Computed values

crystal & symmetry & system & functional & remark & result & experiment \\
\hline
galena (PbS) & Fm-3m & (001) surface, 8.8 Å film & LAK & - & IP 4.6 eV & PbS (Fm-3m): ionisation energy = 5 eV (photoemission threshold) \\
beta-ZrSi & Cmcm & - & PBE & - & D(E) averaged from about 0.4 eV below to about 0.4 eV above E$_{F}$ 0.347 states/eV per atom & - \\
TiV$_{2}$WO$_{10}$ & Pmn2$_{1}$ & - & PBE & - & formation energy per atom -2.3 eV per atom & - \\
CoB & - & slab cut parallel to the (010) plane, about 11 Å thick & RPBE & - & calculated band gap E$_{g}$ 0.0 eV & - \\
NiZnAl4 & I422 & Cu substituting for Ni, 1 in 4 & r2SCAN & doubtful: it includes the strain energy of another functional's geometry & ΔE$_{sub}$ 1.0 eV & - \\
YCI & C2/m & - & r2SCAN+D3(BJ) & - & average volume per atom 25 Å³ per atom & volume = 24.03 Å³/atom (diffraction) \\
Si$_{6}$CN$_{7}$ & Pm & close pair & PBEsol & - & calculated maximum bandgap in the neighbourhood of the Fermi energy 2.467 eV; calculated electronic gap between occupied and empty levels 0.266 eV & - \\
NbSiC$_{2}$ & P6$_{3}$mc & substitutional Sb impurity at the Nb site, 1 in 8 & LDA & - & ΔE$_{sub}$ 2.9 eV & - \\
CsSbO$_{2}$ & C2/c & - & PBEsol & - & average volume per atom 23 Å³ per atom & - \\
Sb6Se2Te7 & C2/m & neutral Sb vacancy (site 2 of 2), 30-atom cell, from the pure elements & r2SCAN+D3(BJ) & - & formation energy E$_{f}$ 1.5 eV & - \\
W$_{2}$Ge$_{3}$ & I4/mmm & neutral missing Ge atom (14-fold site), 25-atom cell & PBE & - & D(E) averaged from about 0.4 eV below to about 0.4 eV above E$_{F}$ 0.576 states/eV per atom & - \\
Al2NP & R3m & (11-20) surface, 8.6 Å film & PBEsol & - & surface formation energy 0.5 J/m^2 & - \\